Ni8V (space group I4/mmm, no. 139)
functional: r2SCAN meta-GGA
largest atomic moment: 0.50 μB
magnetisation: 0.35 T
size of the spin polarisation at Fermi level: 64 %

V2NiS4 (space group P-3m1, no. 164)
functional: r2SCAN+rVV10
largest atomic moment: 0.76 μB
magnetisation: 0.00 T
size of the spin polarisation at Fermi level: 0.00 %
lead of parallel spins over the best other order: -11 meV per magnetic atom

Ti4Co3Ni9 (space group P-6m2)
functional: r2SCAN meta-GGA
largest atomic moment: 1.17 μB
magnetisation: 0.17 T
size of the spin polarisation at Fermi level: 68 %
lead of parallel spins over the best other order: 8 meV per magnetic atom

V2ZrN (space group P4/nmm, no. 129)
functional: r2SCAN meta-GGA
largest atomic moment: 1.30 μB
magnetisation: 0.00 T
size of the spin polarisation at Fermi level: 0.00 %

Nb2Cu3O8 (space group P-1, no. 2)
functional: DFT (PBEsol)
largest atomic moment: 0.53 μB
magnetisation: 0.00 T
lead of parallel spins over the best other order: -26 meV per magnetic atom
observed: ordered moment = 0.69 μB (triclinic, polar helicoidal magnetic phase, powder, for Cu, 1.6 K)

Co5MgSc12 (space group Immm, no. 71)
functional: r2SCAN meta-GGA
remark: the magnetic order is undecided
largest atomic moment: 1.33 μB
magnetisation: 0.00 T
size of the spin polarisation at Fermi level: 0.00 %
lead of parallel spins over the best other order: -2 meV per magnetic atom

ZnY4N3 (space group P63/mmc, no. 194)
functional: r2SCAN meta-GGA
remark: the magnetic order is undecided
largest atomic moment: 0.11 μB
magnetisation: 0.06 T
size of the spin polarisation at Fermi level: 28 %

Zr2Cl (space group P-3m1, no. 164)
functional: r2SCAN meta-GGA
remark: the magnetic order is undecided
largest atomic moment: 0.28 μB
magnetisation: 0.00 T
size of the spin polarisation at Fermi level: 0.00 %
lead of parallel spins over the best other order: -1.4 meV per magnetic atom

HfNi2Si (space group P63/mmc, no. 194)
functional: r2SCAN meta-GGA
remark: the magnetic order is undecided
largest atomic moment: 0.07 μB
magnetisation: 0.03 T
size of the spin polarisation at Fermi level: 15 %
lead of parallel spins over the best other order: 0.0 meV per magnetic atom

NiMnSi2 (space group P21, no. 4)
functional: r2SCAN meta-GGA
largest atomic moment: 1.69 μB
magnetisation: 0.00 T
size of the spin polarisation at Fermi level: 0.00 %
lead of parallel spins over the best other order: -29 meV per magnetic atom

CrCoSi (space group Pnma)
functional: r2SCAN meta-GGA
largest atomic moment: 2.72 μB
magnetisation: 0.00 T
lead of parallel spins over the best other order: -255 meV per magnetic atom

CePd2In6Sn (space group I4/mmm)
functional: r2SCAN+rVV10
remark: the magnetic order is undecided
largest atomic moment: 0.93 μB
magnetisation: 0.00 T
size of the spin polarisation at Fermi level: 0.00 %
lead of parallel spins over the best other order: -3 meV per magnetic atom

Ni3CuO6 (space group P-1, no. 2)
functional: r2SCAN meta-GGA
remark: the magnetic order is undecided
largest atomic moment: 0.79 μB
magnetisation: 0.11 T
size of the spin polarisation at Fermi level: 100 %

GaCr4Se8 (space group F-43m)
functional: r2SCAN meta-GGA
largest atomic moment: 2.85 μB
magnetisation: 0.45 T
size of the spin polarisation at Fermi level: 100 %
lead of parallel spins over the best other order: 15 meV per magnetic atom

Cr2FeTe4 (space group C2/m, no. 12)
functional: r2SCAN meta-GGA
largest atomic moment: 3.28 μB
magnetisation: 0.67 T
size of the spin polarisation at Fermi level: 36 %
lead of parallel spins over the best other order: 15 meV per magnetic atom

ilmenite-type manganese metastannate (space group R-3, no. 148)
functional: r2SCAN+U+rVV10
largest atomic moment: 4.20 μB
magnetisation: 0.00 T
lead of parallel spins over the best other order: -13 meV per magnetic atom

Ba4CaCrSi8B4O28 (space group Fmm2)
functional: PBE0
remark: the magnetic order is undecided
largest atomic moment: 3.12 μB
magnetisation: 0.08 T

Fe4SmLa3O12 (space group Pm, no. 6)
functional: r2SCAN+U
remark: 4f moments left out
largest atomic moment: 3.93 μB
magnetisation: 0.00 T
lead of parallel spins over the best other order: -233 meV per magnetic atom

chromium arsenate (space group Pnma, no. 62)
functional: r2SCAN+rVV10
largest atomic moment: 2.37 μB
magnetisation: 0.00 T
lead of parallel spins over the best other order: -1 meV per magnetic atom

Ir3Ni5 (space group Cmmm, no. 65)
functional: r2SCAN meta-GGA
largest atomic moment: 0.72 μB
magnetisation: 0.33 T
size of the spin polarisation at Fermi level: 12 %
lead of parallel spins over the best other order: 7 meV per magnetic atom

NiFe3Si (space group P213, no. 198)
functional: r2SCAN meta-GGA
largest atomic moment: 2.88 μB
magnetisation: 1.75 T
size of the spin polarisation at Fermi level: 63 %
lead of parallel spins over the best other order: 147 meV per magnetic atom

Lu3Co2Al3 (space group Cmcm)
functional: r2SCAN meta-GGA
largest atomic moment: 1.18 μB
magnetisation: 0.00 T
size of the spin polarisation at Fermi level: 0.00 %
lead of parallel spins over the best other order: -7 meV per magnetic atom

Rh3Ni3Ta2 (space group Amm2, no. 38)
functional: r2SCAN meta-GGA
remark: the magnetic order is undecided
largest atomic moment: 0.11 μB
magnetisation: 0.04 T
size of the spin polarisation at Fermi level: 21 %
lead of parallel spins over the best other order: 0.0 meV per magnetic atom

Ni9CuO10 (space group P-1, no. 2)
functional: r2SCAN+U
remark: the magnetic order is undecided
largest atomic moment: 1.66 μB
magnetisation: 0.06 T